## stannite-type CZGS
LDA results
remark: without LO-TO splitting
ω$_{max}$(Γ): 375 cm^-1

## SrBi2Al2O7 (space group R32)
r2SCAN results
formation energy per atom: -2.42 eV/atom

## scheelite strontium tungstate, +1.6% strain along the [110] axis, no transverse cell relaxation
r2SCAN results
remark: without LO-TO splitting
ω$_{max}$(Γ): 929 cm^-1
measured: unstrained SrWO4 (I41/a): highest zone-centre phonon 921 cm⁻¹ (room-temperature Raman scattering)

## TaZrMg (space group Cmme)
PBEsol results
frequency of the lowest Γ-point optical mode (negative values denote imaginary frequencies): 42.06 cm^-1

## Ba$_{5}$OSe$_{4}$ (space group Immm)
SCAN+rVV10 results
electron effective mass: 0.56 m_0

## ordered BaSe$_{0.25}$Te$_{0.75}$ (space group Pmmm)
PBEsol results
total (electronic + ionic) dielectric constant: 14.0

## In$_{6}$P$_{3}$NSb$_{2}$ (space group P3m1)
r2SCAN results
cell volume per atom: 26.9 Å³ per atom

## InAgSe$_{2}$O$_{8}$ (space group C2/m)
LAK results
computed bandgap energy: 1.74 eV

## Al$_{2}$NiTi (space group P4/mmm)
TM results
formation energy per atom: -0.55 eV/atom

## Al$_{6}$TaTi (space group P4/mmm)
HISS results
N(E) within ~0.2 eV of E$_{F}$: 0.214 states/eV per atom

## Al$_{2}$CoY (space group Cmcm)
HSE06 results
N(E) within ~0.2 eV of E$_{F}$: 0.518 states/eV per atom

## PbIn$_{2}$SrCl$_{6}$ (space group R3), with the lattice vectors of CaIn$_{2}$PbCl$_{6}$
HSE06 results
computed lowest direct band-gap energy E$_{dir}$: 3.982 eV

## Au$_{4}$SrSb (space group F$\bar{4}$3m)
PBEsol results
cell volume per atom: 21.0 Å³ per atom

## FeMn$_{2}$Ti$_{3}$ (space group P4/mmm)
PBEsol+SOC results
magnetic moment: 0.17 μ_B/atom

## Rh$_{2}$SrB$_{2}$N (space group I4/mmm)
r2SCAN results
formation energy per atom: -0.86 eV/atom

## GaAl2N3 (space group P4/nmm), at 10 GPa
PBEsol results
frequency of the lowest Γ-point optical mode (negative values denote imaginary frequencies): 154.6 cm^-1
lattice thermal conductivity (κ$_{xx}$ + κ$_{yy}$ + κ$_{zz}$)/3 at 300 K: 29.81 W/mK
lattice contribution to the thermal conductivity normal to the c axis at 300 K: 34.00 W/mK
lattice thermal conductivity κ$_{L}$ along c at 300 K: 21.43 W/mK
Tr(κ$_{L}$)/3 at 300 K with zero isotopic mass variance: 30.02 W/mK

## Au2AsPO8 (space group C2)
r2SCAN+D3(BJ) results
computed lowest direct band-gap energy E$_{dir}$: 2.392 eV

## Mg2CdZnTe4 (space group Pmm2)
PET-MAD-S 1.6 (machine-learned potential) results
isotropic shear modulus μ (Hill approximation): 14.83 GPa
modulus of elasticity (Hill average): 39.41 GPa
frequency of the highest optical mode at Γ in the computed cell: 265.4 cm^-1
ΔE$_{mix}$ vs. Pmm2 Cd$_{3}$ZnTe$_{4}$ and Pmm2 Mg$_{3}$ZnTe$_{4}$: -2.458 meV atom⁻¹
ν$_{VRH}$: 0.329
longitudinal sound velocity v$_{l}$ (polycrystalline): 3.523 km/s

## Ag$_{2}$Sr$_{2}$AsPO$_{8}$ (space group Amm2)
r2SCAN results
cell volume per atom: 14.6 Å³ per atom

## Sn$_{2}$Ge$_{2}$SeTe$_{3}$ (space group R3m)
rVV10 results
cell volume per atom: 30.4 Å³ per atom

## ordered Cs$_{0.5}$K$_{0.5}$H (space group R3m)
MACE-MPA-0 (machine-learned potential) results
frequency of the lowest Γ-point optical mode (negative values denote imaginary frequencies): 57.80 cm^-1

## Ga$_{3}$ZnTi$_{3}$Ge$_{2}$ (space group P$\bar{6}$2m)
r2SCAN results
bulk resistivity at room temperature: 79.2 uOhm cm

## indium (space group R$\bar{3}$m)
PBEsol results
remark: without LO-TO splitting
ω$_{max}$(Γ): 183 cm^-1

## WHfSi$_{2}$C$_{4}$ (space group P3m1)
PBEsol results
remark: doubtful: the cell is unstable against strain in DFT
elastic constant C$_{11}$: 325.8 GPa
elastic constant C$_{12}$: 109.1 GPa
elastic constant C$_{13}$: 134.2 GPa
elastic constant C$_{33}$: 405.4 GPa
elastic constant C$_{44}$: -18.58 GPa

## Fe2Co2Al (space group R-3m)
PET-OMat-S (machine-learned potential) results
bulk modulus B$_{0}$: 166 GPa

## MoTi$_{2}$Nb (space group Fm$\bar{3}$m)
PET-MAD-S 1.6 (machine-learned potential) results
elastic constant C$_{11}$: 124.7 GPa
elastic constant C$_{12}$: 134.5 GPa
elastic constant C$_{44}$: 9.13 GPa

## Pt2Zn4AlSi (space group P-6m2)
PBEsol results
bulk modulus B$_{0}$: 144 GPa

## Mo$_{2}$WTaS$_{8}$ (space group P3m1), +1.5% biaxial strain in (0001), no Poisson relaxation
LDA results
N(E) within ~0.4 eV of E$_{F}$: 0.187 states/eV per atom

## ScPdSn (space group F-43m)
LDA results
formation energy per atom: -0.88 eV/atom

## LuAlO$_{3}$ (space group P$\bar{6}$m2)
PBEsol results
cell volume per atom: 14.0 Å³ per atom

## PtNi (space group R$\bar{3}$m)
SevenNet-l3i5 (machine-learned potential) results
frequency of the lowest Γ-point optical mode (negative values denote imaginary frequencies): 31.07 cm^-1

## scandium monosulfide (space group P6$_{3}$/mmc)
r2SCAN results
N(E) within ~0.2 eV of E$_{F}$: 0.539 states/eV per atom
average v$_{F}$: 4.325 10⁵ m/s